Simulation summary

rSCAN predicts that BaPbTe₂ in R3̄m, no. 166 has a calculated smallest direct gap of 1.978 eV.

HSEsol gives zinc-blende Si₀.₅Ge₀.₅ (biaxially strained by +1.5% in the (111) plane) a calculated smallest direct gap of 2.090 eV.

RS-DDH gives GaNH₂ in R3m, no. 160 a calculated smallest direct gap of 5.639 eV.

HSE06 gives ordered AlP₀.₅Sb₀.₅ in P4̄m2, no. 115 (ε_biax = +2% in the (110) plane, all other strains zero) a calculated smallest direct gap of 1.209 eV.

RS-DDH predicts that beta-indium monoselenide in P6₃/mmc, no. 194 (under uniaxial strain of +1% in the [112̄0] direction) has a calculated smallest direct gap of 1.195 eV. Experiment gives unstrained InSe (P63/mmc) a band gap of 1.28 eV.

MS1 predicts that ordered In₀.₅Al₀.₅N in Pmm2, no. 25 has a calculated smallest direct gap of 1.084 eV. As measured, In0.5Al0.5N (alloy, wurtzite, P63mc) has an optical gap of 2.56 eV (film, sputtered on sapphire, degenerate n-type 10^20-10^21 cm-3, Burstein-Moss shifted).

TASK predicts that selenium dioxide in Ama2, no. 40 has a calculated smallest direct gap of 4.703 eV.

LC-ωPBE gives aluminum monoxycarbide in P4̄m2, no. 115 a calculated smallest direct gap of 7.470 eV.

HSE06 predicts that SrZrSO₆ in P312, no. 149 has a calculated smallest direct gap of 4.061 eV.

WC predicts that Pb5S4Te in R-3m (-1% biaxial strain in the (11-20) plane) has a calculated smallest direct gap of 0.414 eV.

rVV10 gives CaSn2Br6 in R-3m (on the lattice of CaPb2Br6) a calculated smallest direct gap of 1.999 eV.

DD-RSH-CAM gives Zr2GeSiO8 in I-4 a calculated smallest direct gap of 7.559 eV.

HSE06 predicts that Ba2GaO3Cl in P4/nmm has a calculated smallest direct gap of 3.737 eV.

HSE06 predicts that BaS3 in Aea2 has a calculated smallest direct gap of 2.192 eV. Experimentally, BaS3 (P-421m) has an optical gap of 2.6 eV (give or take 0.1, at room temperature, from a Tauc plot of transmittance, on a polycrystalline film).

HSE06 predicts that InAl₂P₂As in I4̄m2, no. 119 (in the unit cell of InAl₂P₂Sb) has a calculated smallest direct gap of 1.998 eV.

TASK predicts that Cd₆SSe₂Te₃ in P3m1, no. 156 has a calculated smallest direct gap of 1.380 eV.

HSEsol gives SrPdH₄ in Immm, no. 71 (strained +3% in shear between [001] and [100]) a calculated smallest direct gap of 3.169 eV, an E_strain of 0.374 meV/atom and a shear stress component of 0.336 GPa.

DSH predicts that Li₁₀N₃Br in P6̄m2, no. 187 (biaxially strained by -1% in the (0001) plane) has a calculated smallest direct gap of 3.600 eV.

HSE06 predicts that HgMg₃S₂Te₂ in P3m1, no. 156 has a calculated smallest direct gap of 1.263 eV.

HSE06 predicts that NaCaLaF6 in P3 has a calculated smallest direct gap of 9.564 eV.

HSE06@PBE predicts that Ba₂ZnTeO₆ in Fm3̄m, no. 225 has a calculated smallest direct gap of 2.448 eV.

DD-r2SCANH predicts that ordered Sn₀.₇₅Ge₀.₂₅O₂ in P4̄m2, no. 115 has a calculated smallest direct gap of 4.749 eV.

HISS gives LaZnAsO in R3̄m, no. 166 a calculated smallest direct gap of 1.990 eV. When LaZnAsO (tetragonal ZrCuSiAs-type, P4/nmm) is measured, the band gap is 1.5 eV (quoted from earlier work).

HISS predicts that ordered Sn₀.₁₂₅Ge₀.₆₂₅Si₀.₂₅ in Amm2, no. 38 has a calculated smallest direct gap of 0.679 eV.

PBEsol predicts that CsLiMgO₂ in C2/m, no. 12 has a calculated smallest direct gap of 3.672 eV.

HSE06 predicts that ordered Mg₀.₅Zn₀.₅O in P3m1, no. 156 (biaxially strained by -2% in the (0001) plane) has a calculated smallest direct gap of 3.337 eV. As measured, Mg0.5Zn0.5O (alloy, P63mc) has a band gap of 4.5 eV (film).

DD-r2SCANH+SOC gives Zn₂Ga₂O₅ in R3m, no. 160 (ε_biax = +3% in the (101̄0) plane, all other strains zero) a calculated smallest direct gap of 3.577 eV.

PBE0 predicts that SnGeSi4 in I-4m2 has a calculated smallest direct gap of 1.539 eV.

RS-DDH predicts that Ba₂AuAs in Fm3̄m, no. 225 has a calculated smallest direct gap of 1.118 eV.

CAM-B3LYP predicts that Li₃AgSi₂O₆ in P2₁, no. 4 (in the unit cell of Li₃AgGe₂O₆) has a calculated smallest direct gap of 7.144 eV.

r2SCAN+SOC predicts that K₂AgF₃ in Immm, no. 71 has a calculated smallest direct gap of 2.723 eV.

LDA gives Se₅S₃ in P1, no. 1 (at 4 GPa) a calculated smallest direct gap of 0.636 eV.